- Fe2PdPt3Ni2 in Cmmm: EAM (force field) mean atomic volume 13 Å³/atom
- GeSc2Te4 in I-4m2: GGA-PBE mean atomic volume 29 Å³/atom
- tetrataenite (NiFe): GGA-PBEsol mean atomic volume 11 Å³/atom; vs measured: volume = 11.49 Å³/atom (diffraction)
- hcp niobium metal: revTPSS mean atomic volume 18 Å³/atom; vs measured: Nb (Im-3m): volume = 18.07 Å³/atom (diffraction)
- BiSbAs2O10 in P-1, -1% biaxial strain in the (100) plane: WC mean atomic volume 14 Å³/atom
- Sr2ZrTiO6 in P4/mmm: GGA-PBEsol mean atomic volume 13 Å³/atom
- CdMnSe2 in R-3m: MACE-MPA-0 (machine-learned potential) mean atomic volume 22 Å³/atom
- ordered AuCl0.6Br0.4 in Immm: GGA-PBEsol mean atomic volume 21 Å³/atom
- Sn3GeO8 in I-42m, -2.4% biaxial strain in the (001) plane: GGA-PBEsol mean atomic volume 11 Å³/atom
- Mo2RuN3 in P-6m2: r²SCAN mean atomic volume 10 Å³/atom
- SiGe in P3m1, +1% uniaxial strain along [0001]: PET-OMAD-S (machine-learned potential) mean atomic volume 21 Å³/atom
- Hg3Sb in Pmmm: SCAN mean atomic volume 26 Å³/atom
- MnBi in P63/mmc, -2.25% biaxial strain in the (11-20) plane: AM05 mean atomic volume 21 Å³/atom
- Y2TaNbO8 in C2, (001) plane strained biaxially by -1%: GGA-PBEsol mean atomic volume 12 Å³/atom
- In5GaPAs5 in P3m1, (0001) plane strained biaxially by -0.75%: PET-OMat-S+D3(BJ) (machine-learned potential) mean atomic volume 27 Å³/atom
- InScO3 in C2/m, at 2.5 GPa: SevenNet-0 (machine-learned potential) mean atomic volume 13 Å³/atom
- Ti3MoSi4 in Pm: GGA-PBE mean atomic volume 15 Å³/atom
- dipalladium silicide in P6_3/mmc, pressurized to 10 GPa: PET-OMat-S (machine-learned potential) mean atomic volume 14 Å³/atom; vs measured: Pd2Si (P-62m) at ambient pressure: volume = 13.94 Å³/atom (diffraction)
- ordered CdTe0.5S0.5 in P-4m2: PET-OMat-S (machine-learned potential) mean atomic volume 31 Å³/atom
- CoPd3Cu2Sn6 in P-3m1: r²SCAN mean atomic volume 19 Å³/atom
- HfMoSi4 in Cmme: PET-OMAD-S (machine-learned potential) mean atomic volume 15 Å³/atom
- LiRh3 in Imm2, (100) plane strained biaxially by +0.8%: GGA-PBE mean atomic volume 14 Å³/atom
- Mg2Zn2SeTe3 in Pm, +2% biaxial strain in the (001) plane: GGA-PBEsol mean atomic volume 30 Å³/atom
- Pd3Au3Sn2 in Amm2: PET-OMat-S (machine-learned potential) mean atomic volume 18 Å³/atom